Simulation summary

formula, space group, measured, method, volume [A^3/atom]
tetragonal Ga₂Mg₉Sr, "I4₁/amd, tetragonal", -, DFT-r2SCAN, 23.3
LaCuF5, C2/c, -, DFT-r2SCAN, 16.1
NiCu3, Pmmm, -, DFT-r2SCAN, 11.1
AgAu4Sn, C2/m, -, DFT-r2SCAN, 18.4
triclinic Al₃Ga₂Zn₂, "P1̄, triclinic", -, DFT-r2SCAN, 17.0
hexagonal Ga₃CoSr, "P6₃/mmc, hexagonal", -, DFT-r2SCAN, 19.1
cubic Zn₁₃Eu, "Fm3̄c, cubic", volume = 16.25 Å³/atom (diffraction), DFT-r2SCAN, 15.6
hexagonal Rh₆LaSb₄, "P6̄m2, hexagonal", -, DFT-r2SCAN, 18.4
monoclinic PtNi₃Ge₄, "Pm, monoclinic", -, DFT-r2SCAN, 14.1
orthorhombic GaAgMg₁₄, "Amm2, orthorhombic", -, DFT-r2SCAN, 21.5
hexagonal CoScSb, "P6̄2m, hexagonal", -, DFT-r2SCAN, 17.9
trigonal TiPuKO₆, "P3̄1c, trigonal", -, r2SCAN+U, 16.1
monoclinic Y₂Ba₂Ge₄O₁₃, "C2/c, monoclinic", -, DFT-r2SCAN, 14.4
CrSnSe2, P1, -, DFT-r2SCAN, 25.1
orthorhombic NpBaLiN₃, "Cmcm, orthorhombic", -, DFT-r2SCAN, 14.8
RbNp2Br7, Cmmm, -, r2SCAN+rVV10, 36.2
Rb3LaSm2Te6, C2/m, -, r2SCAN+rVV10, 38.8
orthorhombic La₃Te, "Pnma, orthorhombic", -, r2SCAN+rVV10, 33.6
triclinic GaY₅S₉, "P1̄, triclinic", -, r2SCAN+rVV10, 25.3
Ti5Pd6Cu, Immm, -, DFT-r2SCAN, 15.0
Rb3Mg2US6, C2/m, -, r2SCAN+rVV10, 24.9
monoclinic Au₄CaGe₂, "C2/m, monoclinic", -, DFT-r2SCAN, 20.6
Ca2In3Ga, P3m1, -, DFT-r2SCAN, 25.6
triclinic C₁₉H₁₅NO₂, "P1̄, triclinic", -, r2SCAN+rVV10, 9.3
Hf3Pd2Si4, C2/m, -, DFT-r2SCAN, 16.2
hexagonal Al₁₂Pt₇Y₂, "P6̄, hexagonal", -, DFT-r2SCAN, 16.7
MnCu5In2, P4/mmm, -, DFT-r2SCAN, 14.3
hexagonal CdK₆O₄, "P6₃mc, hexagonal", -, DFT-r2SCAN, 19.5
CrB-type PdZr, -, -, DFT-r2SCAN, 19.0
tetragonal In₆NiY, "P4/mmm, tetragonal", -, DFT-r2SCAN, 23.6
Pd3Ag4Au, Immm, -, DFT-r2SCAN, 16.4
monoclinic MnZnNa₄O₆, "C2, monoclinic", -, r2SCAN+U, 10.8